DFT results

An ultrathin sheet of MgMnSSe (constrained to the MnFeSSe lattice) was studied in PBEsol, where its electronic density of states near the Fermi level (within about 0.2 eV) equals 0.569 states/eV per atom, its spin polarization near E<sub>F</sub> equals -31.37 % and its largest local magnetic moment (spin contribution) equals 3.454 μB.
Within r2SCAN+D3(BJ), SnGeS<sub>2</sub>Se<sub>2</sub> (space group Pm) (remark: without LO-TO splitting) is found to have a highest Γ-point phonon frequency of 342 cm⁻¹.
Within PBEsol, Sn<sub>8</sub>AuNi (space group C222) is found to have an electronic density of states near the Fermi level (within about 0.2 eV) of 0.372 states/eV per atom.
TaHfVC<sub>3</sub> (space group P3m1) (ε<sub>biax</sub> = +1% in the (0001) plane) was studied in PET-OMAD-S (machine-learned potential), where its total energy per atom referenced to zero strain equals 3.247 meV atom⁻¹ and its mean in-plane normal stress in the tension-positive convention equals 4.959 GPa.
Mo<sub>2</sub>TaSc (space group P2/m) (ε<sub>biax</sub> = +1% in the (001) plane) was studied in PBE, where its cell volume per atom equals 17.7 Å³/atom.
ZrMg<sub>4</sub>SiO<sub>8</sub> (space group C2/m) (constrained to the Mg<sub>4</sub>ZrTiO<sub>8</sub> lattice) was studied in LAK, where its theoretical band gap E<sub>g</sub> equals 3.68 eV.
Co<sub>4</sub>GeSi<sub>3</sub> (space group R3) (+0.5% uniaxial deformation along [0001]) was studied in PBEsol, where its cell volume per atom equals 11.0 Å³/atom.
Within LDA+SOC, Ni (space group Fm-3m) is found to have a net magnetization of 0.64 μB per atom. In the lab, it shows a saturation moment per atom of 0.6 μB (fcc).
Within rVV10, AuPdLi<sub>2</sub> (space group Fm-3m) is found to have a formation enthalpy of -0.54 eV atom⁻¹.
Within r²SCAN, ZnCdSeTe (space group R3m) (remark: without LO-TO splitting) is found to have a highest Γ-point phonon frequency of 204 cm⁻¹.
Within PBE, Si4Ge3Sn (space group Pm) (+1.5% biaxial strain in the (100) plane, other dimensions held) is found to have a theoretical band gap E<sub>g</sub> of 0.00 eV.
Within PBE, Nb<sub>5</sub>C<sub>2</sub>N<sub>3</sub> (space group R-3m) (ε<sub>biax</sub> = +2% in the (10-10) plane) is found to have a length of lattice vector c of 39.60 angstrom, a ρ<sub>calc</sub> of 7.784 g/cc, a ⟨d<sub>NN</sub>⟩ of 2.207 angstrom, a shortest C–neighbor distance in the first coordination shell of 2.180 angstrom, a longest center-to-vertex distance in the C coordination polyhedron of 2.208 angstrom and a strain component in the direction normal to (10-10) of -1.430 %.
ZnBeS<sub>2</sub> (space group R3m) (ε<sub>biax</sub> = +2% in the (0001) plane) was studied in PBEsol, where its strain component in the direction normal to (0001) equals -1.040 %.
Ni<sub>3</sub>Pd<sub>4</sub> (space group R-3m) ((11-20)-layered antiferromagnetic order) was studied in PBEsol, where its largest local magnetic moment (spin contribution) equals 0.645 μB and its total energy minus that of the run with ferromagnetic starting moments equals 74.08 meV per Ni atom.
Within PBEsol, CsScSeTe (space group Fmmm) is found to have a hole effective mass (harmonic mean over directions) of 1.250 m₀.
SnZrBa<sub>2</sub>O<sub>6</sub> (space group P4/mmm) was studied in r²SCAN, where its theoretical minimum direct band gap equals 3.274 eV. Experimentally, BaZr0.5Sn0.5O3 (alloy, Pm-3m) has a band gap of 4.2 eV (UV-vis diffuse reflectance at room temperature).
Within LAK, Cd<sub>2</sub>Sc (space group Fd-3m) is found to have a theoretical band gap E<sub>g</sub> of 0.00 eV.
Within LDA, Ga<sub>2</sub>Fe<sub>3</sub>Mn<sub>3</sub> (space group Amm2) (remark: doubtful: it includes the strain energy of another functional's geometry) is found to have a formation enthalpy of -0.06 eV atom⁻¹.
Within r2SCAN+rVV10, an ultrathin sheet of WSO<sub>6</sub> (remark: doubtful) is found to have an electronic density of states near the Fermi level (within about 0.2 eV) of 0.118 states/eV per atom.
SnMgN<sub>2</sub> (space group P3m1) was studied in HSE03, where its theoretical band gap E<sub>g</sub> equals 0.43 eV. Experiment gives SnMgN2 (alloy, Fm-3m) a band gap of 2.3 eV.
Within revPBE+D3(BJ), CsCl-type ZnAg is found to have a cell volume per atom of 14.9 Å³/atom. Experimentally, it has a volume of 15.72 Å³/atom (diffraction).
L12 AuAg<sub>3</sub> (space group Pm-3m) was studied in WC (remark: doubtful: the pseudopotential, basis or grid may have caused an error; without LO-TO splitting), where its highest Γ-point phonon frequency equals 196 cm⁻¹.
ZnCd<sub>3</sub>S<sub>4</sub> (space group Cm) (+2.4% uniaxial deformation along [100]) was studied in r²SCAN, where its lattice parameter a equals 15.42 angstrom, its lattice constant b equals 4.033 angstrom, its length of lattice vector c equals 7.070 angstrom, its ρ<sub>calc</sub> equals 4.583 g/cc, its ⟨d<sub>NN</sub>⟩ equals 2.448 angstrom and its shortest Cd–neighbor distance in the first coordination shell equals 2.512 angstrom.
ZnGeN2 (space group P-6m2) was studied in PBE+D3(BJ), where its mean magnitude of the group velocity on the Fermi surface equals 3.225 10⁵ m/s.